Computed values

ScIn3N4 (space group P-43m) by AM05 => highest Gamma-point phonon wavenumber of the calculated cell 604.7 cm-1, enthalpy of mixing ΔH_mix from the F-43m end members InN and ScN 4.859 meV/atom
Y6InBiC2 (space group Fm-3m) by DFT-HSE06 => highest Gamma-point phonon wavenumber of the calculated cell 471.4 cm-1, VRH Poisson's ratio 0.187, v_L (polycrystal) 5.233 km/s, transverse acoustic velocity v_T in polycrystalline form 3.246 km/s, θ_D from elastic constants 371.8 K
AgAlSnTe3S (space group P1) by DFT-PBEsol => highest Gamma-point phonon wavenumber of the calculated cell 400.8 cm-1, enthalpy of mixing ΔH_mix from the I-4 end members AgAlSnTe4 and AgAlSnS4 11.97 meV/atom, directional harmonic mean hole mass ⟨1/m_h*⟩⁻¹ 0.257 m0
TiSeHI (space group Cm) by PET-OMAD-S+D3(BJ) (machine-learned potential) => highest Gamma-point phonon wavenumber of the calculated cell 1019 cm-1
TaVPt2Al2 (space group P-4m2) by DFT-HSE06 => highest Gamma-point phonon wavenumber of the calculated cell 356.3 cm-1, enthalpy of mixing ΔH_mix from the F-43m end members TaPtAl and VPtAl 16.92 meV/atom
Bi2Te3S (space group P1) by DFT-r2SCAN => highest Gamma-point phonon wavenumber of the calculated cell 321.0 cm-1
Cs2Li2MgZnS4 (space group C222) by DFT-r2SCAN => highest Gamma-point phonon wavenumber of the calculated cell 454.8 cm-1, enthalpy of mixing ΔH_mix from the I-4m2 end members CsLiMgS2 and CsLiZnS2 2.714 meV/atom
Y2SeSCl2 (space group Pmm2) by optPBE-vdW => highest Gamma-point phonon wavenumber of the calculated cell 267.2 cm-1, enthalpy of mixing ΔH_mix from the Pmmn end members YSCl and YSeCl 10.26 meV/atom
Cu2AlGaCl8 (space group C2) by DFT-HSE06 => highest Gamma-point phonon wavenumber of the calculated cell 491.3 cm-1, enthalpy of mixing ΔH_mix from the I-4 end members CuGaCl4 and CuAlCl4 0.013 meV/atom
Zr4Si3GeTe2Se2 (space group Fmm2) by DFT-r2SCAN => highest Gamma-point phonon wavenumber of the calculated cell 333.6 cm-1, enthalpy of mixing ΔH_mix from the P4mm end members Zr2Si2TeSe and Zr2Ge2TeSe 2.601 meV/atom
thallium chloride (space group Cmcm) by rVV10 => highest Gamma-point phonon wavenumber of the calculated cell 119.9 cm-1
Ga2SbS (space group C2/m) by PET-OMAD-S (machine-learned potential) => highest Gamma-point phonon wavenumber of the calculated cell 182.7 cm-1
Mg2Hg4Se5S (space group Cm) by DFT-HSE06 => highest Gamma-point phonon wavenumber of the calculated cell 325.1 cm-1, enthalpy of mixing ΔH_mix from the Imm2 end members MgHg2S3 and MgHg2Se3 -2.829 meV/atom
Ca2HfZrO6 (space group C2/m) by DFT-HSE06 => highest Gamma-point phonon wavenumber of the calculated cell 735.0 cm-1, enthalpy of mixing ΔH_mix from the Cmcm end members CaZrO3 and CaHfO3 0.171 meV/atom
nickel carbodiimide (space group R-3m), -4.5% biaxial strain parallel to (0001), zero out-of-plane strain by DFT-HSE06 => highest Gamma-point phonon wavenumber of the calculated cell 2319 cm-1
Ga2MoWO8F2 (space group P-4m2) by DFT-HSE06 => highest Gamma-point phonon wavenumber of the calculated cell 1050 cm-1
Cu3Pt (space group Pm-3m) by EAM (force field) => highest Gamma-point phonon wavenumber of the calculated cell 280.2 cm-1
Ba2CN2BrCl (space group Cm) by DFT-r2SCAN => highest Gamma-point phonon wavenumber of the calculated cell 2007 cm-1, enthalpy of mixing ΔH_mix from the C2/m end members Ba2CN2Br2 and Ba2CN2Cl2 5.633 meV/atom
Mg5Se2STe2 (space group Cm) by DFT-PBEsol => highest Gamma-point phonon wavenumber of the calculated cell 338.5 cm-1, enthalpy of mixing ΔH_mix from the Imm2 end members Mg5Se3Te2 and Mg5S3Te2 1.461 meV/atom, directional harmonic mean hole mass ⟨1/m_h*⟩⁻¹ 0.597 m0
LaSi2Sb (space group P4/mmm) by PET-OMat-S (machine-learned potential) => highest Gamma-point phonon wavenumber of the calculated cell 217.9 cm-1
In3Al2Sb5 (space group Cm) by DFT-r2SCAN => highest Gamma-point phonon wavenumber of the calculated cell 308.1 cm-1
ZrScAg2Ga2 (space group C2/m) by PET-OMat-S (machine-learned potential) => highest Gamma-point phonon wavenumber of the calculated cell 236.7 cm-1, enthalpy of mixing ΔH_mix from the P63/mmc end members ScAgGa and ZrAgGa 1.962 meV/atom
In3GaAs2P2 (space group Pmm2) by DFT-HSE06 => highest Gamma-point phonon wavenumber of the calculated cell 338.3 cm-1, enthalpy of mixing ΔH_mix from the Pmm2 end members In3GaP4 and In3GaAs4 5.338 meV/atom
cuprous chromite (space group Cmcm), uniaxially strained by +1.5% along [100] by DFT-r2SCAN => highest Gamma-point phonon wavenumber of the calculated cell 740.9 cm-1, largest local magnetic moment (spin contribution) 2.559 Bohr magnetons, strain energy E_s 1.661 meV/atom, uniaxial stress (+ tensile, − compressive) 3.268 GPa [experimental value: CuCrO2 (R-3m): ordered moment = 2.8 μB (for Cr, give or take 0.2, the largest moment of an elliptical helix, at 5 K, by neutron diffraction, on a single crystal)]
Si4Se7S (space group P3m1) by HSE06+D3 => highest Gamma-point phonon wavenumber of the calculated cell 502.8 cm-1, enthalpy of mixing ΔH_mix from the P-3m1 end members SiS2 and SiSe2 7.366 meV/atom
KNa2H2F (space group Amm2) by PET-MAD-S 1.6 (machine-learned potential) => highest Gamma-point phonon wavenumber of the calculated cell 902.5 cm-1, enthalpy of mixing ΔH_mix from the I4/mmm end members K3H2F and Na3H2F 46.72 meV/atom
CaSn2Se2S (space group Amm2) by DFT-PBEsol => highest Gamma-point phonon wavenumber of the calculated cell 210.5 cm-1
Ag2Hf2NbPO10 (space group C2) by DFT-r2SCAN => highest Gamma-point phonon wavenumber of the calculated cell 1026 cm-1
Rh2SnPb3 (space group Pn-3m) by DFT-r2SCAN => highest Gamma-point phonon wavenumber of the calculated cell 144.2 cm-1
LiHIBr (space group Cm) by DFT-PBEsol => highest Gamma-point phonon wavenumber of the calculated cell 1783 cm-1
Zn2TeSe (space group P-4m2) by DFT-PBEsol => highest Gamma-point phonon wavenumber of the calculated cell 197.4 cm-1, enthalpy of mixing ΔH_mix from the F-43m end members ZnTe and ZnSe 22.93 meV/atom
La2PtSi3 (space group Pmm2) by DFT-PBEsol => highest Gamma-point phonon wavenumber of the calculated cell 409.7 cm-1